Formula  Space group  System  Theory  Remark  Calculated band gap [eV]  observed
trigonal NbPtS2Se2  P-3m1  -  LDA (VWN)  -  0.00  -
tetragonal AgCd  P4/mmm  -  HSE03+SOC  -  0.00  AgCd (Pm-3m): band gap = 0 eV (metallic, no gap)
tetragonal MoNi4  I4/m  +3% biaxial strain in (001), no Poisson relaxation  DFT (PBEsol)  -  0.00  unstrained MoNi4 (I4/m): band gap = 0 eV (metallic, no gap)
tetragonal TaPd2Ni  P4/mmm  (001) in-plane biaxial strain of -1.2%  vdW-DF2  -  0.00  -
ZnCd2Al2Se6  P1  -  v2-sregTM  -  1.88  -
La2Al2TeSe3  Pm  -  HSE06 hybrid DFT  -  0.60  -
orthorhombic ordered In0.75Al0.25P0.5Sb0.5  Cmm2  constrained to the In3AlP2As2 lattice  HSE06 hybrid DFT  -  1.08  -
AgNCO  Cmcm  +2% biaxial strain in the (100) plane, other dimensions held  optB88-vdW  -  2.03  unstrained AgNCO (Cmcm): optical gap = 4.0 eV (optical)
monoclinic In2GaAsPSb  Cm  +1.12% shear deformation between [100] and [010]  HSE06 hybrid DFT  -  0.46  -
MgPb3S4  C2/m  -  HSE06 hybrid DFT  -  1.26  -
monoclinic ordered In2Se2.5S0.5  Pm  constrained to the Sc4Se5S lattice  DFT (PBEsol)  -  0.51  -
trigonal ordered Sr2BO3Br0.5Cl0.5  P3m1  constrained to the Ba4B2O6BrCl lattice  r2SCAN meta-GGA  -  3.67  -
trigonal BaZrAs2O8  P-3m1  -  HLE16  -  3.78  -
orthorhombic ordered Ba0.5Ca0.5HfO3  Imm2  -  HSE06 hybrid DFT  -  5.65  -
tetragonal Cs2AuH5  I4mm  -  MGGAC  -  1.95  -
orthorhombic SbAsOS2  Cmc21  -  HSE06+D3(BJ)  -  1.63  -
cubic La2ZnSi  Fm-3m  constrained to the La2AgSi lattice  DFT (PBEsol)  -  0.00  -
tetragonal GdVO4  P4/nbm  -  r²SCANh  -  3.49  -
orthorhombic Zn3Si  Pmm2  -  HISS  -  0.00  -
cubic Zr2MoAu  Fm-3m  -  r2SCAN meta-GGA  -  0.00  -
monoclinic BaZnGa  C2/m  -  HSE06 hybrid DFT  doubtful: it relaxed to a cell whose proportions differ from the given one's by over 8%  0.00  -
orthorhombic Ta3NiPt  Fmm2  -  OFR2  -  0.00  -
half-Heusler HfPdSn  F-43m  under 1 GPa  HSE06 hybrid DFT  -  0.60  -
rhombohedral ordered In0.4Ga0.6P  R3m  -  r²SCAN50  -  4.03  In0.4Ga0.6P (alloy, F-43m): band gap = 1.85 eV (approximate, 30-35 nm film made by In ion implantation into GaP(111) and annealing)